Calculated properties

Calculations on zinc antimonite (Pnma) with HSE06 hybrid DFT yield a calculated bandgap of 3.0 eV. Calculations on barium iodide (Fm3̄m) with derived from HSE06, and from the study of self-trapping (r²SCAN, with the carrier's self-interaction removed), with any spin-orbit correction yield a calculated conduction band minimum relative to the small hole polaron level, with any spin-orbit correction to Eg of 2.55 eV. Calculations on Mn₄As₃Te (Cmmm) with r2SCAN meta-GGA yield a formation energy from the elements of -0.4 eV/atom. With r²SCAN+U, we obtain for GaCrMo₂O₈ (Cm) a V/N of 12 Å³/atom. With r2SCAN meta-GGA, we obtain for CaY₃CuAu₃Si₄ (C2/m) a mass density of 7.27 g/cm^3, an energy relative to the most stable decomposition products of 16 meV/atom, a cohesive energy per atom of 4.76 eV/atom and an electronic density of states at the Fermi level N(EF) of 0.24 per eV per atom. With an estimate of Ce³⁺'s light (PBEsol ΔSCF and a learned potential's force constants), we obtain for RbGdO₂ (R3̄m) an estimated ΔE_Stokes(Ce³⁺) of 0.28 eV and an estimated bandwidth of each component of the Ce³⁺ emission doublet at 300 K of 228 meV. With r2SCAN meta-GGA, we obtain for CsK₆Lu₇Hf₅O₂₄ (P1̄) a formation energy from the elements of -3.3 eV/atom. Calculations on Na₂Mg₃Zn₃Be₄Sc₂Se₁₄ (Pm) with HSEsol yield a calculated smallest valence-to-conduction band separation at the same k-point of 2.20 eV, a mass density of 4.43 g/cm^3 and an energy relative to the most stable decomposition products of 51 meV/atom. Calculations on ZnAl₁₂ (P6₃/m) with r2SCAN meta-GGA yield a formation energy from the elements of 0.0 eV/atom. Calculations on Hf₂Co₃Ni (R3̄m) with r2SCAN meta-GGA yield a total magnetic moment per atom of 0.5 μB/atom. With r2SCAN meta-GGA, we obtain for the Bi₂MgS₄(210) surface (Fd3̄m) a specific surface energy of 0.4 J m⁻². Calculations on Ag₂Ru₂O₇ (Imma) with r2SCAN meta-GGA yield a mass density of 6.85 g/cm^3, a cohesive energy per atom of 4.21 eV/atom and an electronic density of states at the Fermi level N(EF) of 0.38 per eV per atom. With r2SCAN meta-GGA, we obtain for Tm₂Fe₂Br (P6₃/mmc) a V/N of 21 Å³/atom. With HSE06 hybrid DFT, we obtain for ZnBeSe₂ (Pmc2₁) a calculated bandgap of 3.5 eV. With B3LYP, we obtain for Ca₁₆PdSn₁₅O₄₈ (R3) a calculated Eg^SOC of 4.27 eV, a mass density of 5.02 g/cm^3 and an energy relative to the most stable decomposition products of 3 meV/atom. With r2SCAN meta-GGA, we obtain for the Ta₇N₉(101̄2) surface (P321) an electron work function of 4.0 eV. Calculations on gadolinium oxide (Ia3̄) with r2SCAN meta-GGA yield a G of 59 GPa and a Young's modulus of 155 GPa. When it is measured, the shear modulus is 55 GPa (cubic, 293 K) and the Young's modulus is 124 GPa (cubic). Calculations on MnGa (R-3m) with r2SCAN meta-GGA yield a largest atomic magnetic moment of 3.48 μB, a spontaneous magnetization of 0.00 T, an absolute DOS spin polarization at EF of 0.00 % and a FM stabilisation energy against the most favourable competing order of -62 meV per magnetic atom. As measured, MnGa (L1_0, P4/mmm) has a saturation magnetisation of 0.78 T. With r²SCANh, we obtain for MgSnP₂ (I4̄2d) a V/N of 25 Å³/atom. With r2SCAN meta-GGA, we obtain for interstitial H in FeNiBeSi (F-43m) a binding energy Eb of one inserted H atom of -1.26 eV, an effective volume of one added hydrogen atom of 4.7 Å3 and a H-induced change in net cell magnetic moment (one atom added) of 0.18 μB. Calculations on AgAlGeS₄ (I4̄) with HSE06 hybrid DFT yield a formation energy from the elements of -0.7 eV/atom. Calculations on Be2ZrN2 (P63/mmc) with r2SCAN meta-GGA yield a total magnetic moment per atom of 0.0 μB/atom. Calculations on the point defect Hᵢ in In₄SbTe₃ (Pm3̄m) with r²SCAN+rVV10 yield a H-induced change in net cell magnetic moment (one atom added) of 0.00 μB. Calculations on SrBi₂O₆ (P3̄1m) with an optimally tuned hybrid (PBE-based, with a spin-orbit correction) yield a calculated direct–fundamental bandgap difference (optimally tuned hybrid functional) of 0.15 eV. With r2SCAN meta-GGA, we obtain for Cu₂ZnGeO₄ (C2/m) a bulk elastic modulus of 154 GPa. Calculations on Sb₂Si₂O₇ (P1̄) with r2SCAN meta-GGA yield a total magnetic moment per atom of 0.0 μB/atom. Calculations on Li₇Ag₂As₃ (P6₃/m) with r²SCAN+rVV10 yield a formation energy from the elements of -0.6 eV/atom. Calculations on Hf₂O₃Te (P2₁/c) with r²SCAN+rVV10 yield a total magnetic moment per atom of 0.0 μB/atom. Calculations on CrOF (Pmmn) with r²SCAN+U+rVV10 yield a largest atomic magnetic moment of 2.45 μB, a spontaneous magnetization of 0.00 T and a FM stabilisation energy against the most favourable competing order of -1 meV per magnetic atom. Calculations on the Zr₄NbGe₃(111) surface (I4/mcm) with r2SCAN meta-GGA yield a specific surface energy of 1.9 J m⁻². With r²SCAN+U+rVV10, we obtain for Cu11O12 (C2/m) a formation energy from the elements of -0.7 eV/atom. Calculations on Eu2Mo3O12 (C2/c) with r²SCAN+U (remark: the magnetic order is undecided) yield a total magnetic moment per atom of 0.7 μB/atom.